Simulation summary

r2SCAN+D4 gives beta-NbPt3 a lattice constant a of 4.886 Å, a lattice constant b of 5.555 Å, a lattice constant c of 9.321 Å and a cell angle β of 100.69 degrees. Experiment gives it b = 5.537 Å (on the paper's own axes).